| formula | space group | system | method | computed E<sub>g</sub> [eV] | lab value |
|---|---|---|---|---|---|
| In5AlN6 | R3 | -3.6% biaxial strain in the (0001) plane, other dimensions held | HSE06@PBE | 1.27 | - |
| trigonal MoSeTe | P-3m1 | - | HSE06@PBE | 0.79 | - |
| SiO2 | P6222 | +0.75% uniaxial strain along [1-100] | HSE06 | 7.50 | unstrained SiO2 (amorphous, fused silica): band gap = 9.0 eV (298 K) |
| PbFCl-type ILaO | - | - | PBE0@PBE | 6.13 | optical gap = 4.82 eV (powder, diffuse reflectance edge) |
| rhombohedral ordered Rb<sub>0.5</sub>Na<sub>0.5</sub>F | R-3m | - | WC | 5.80 | - |
| tetragonal C<sub>3</sub>Si<sub>2</sub> | I-4m2 | [110]–[001] shear strain: +5.4% | GFN1-xTB (tight binding) | 1.66 | - |
| orthorhombic ordered Ba<sub>0.5</sub>Sr<sub>0.5</sub>Al<sub>4</sub> | Cmmm | under uniaxial strain of -1.6% in the [100] direction | HSE06 | 0.00 | - |
| orthorhombic ordered Zr<sub>0.25</sub>Ti<sub>0.75</sub>O<sub>2</sub> | Cmmm | [100]–[010] shear strain: +1.5% | PBE | 2.00 | - |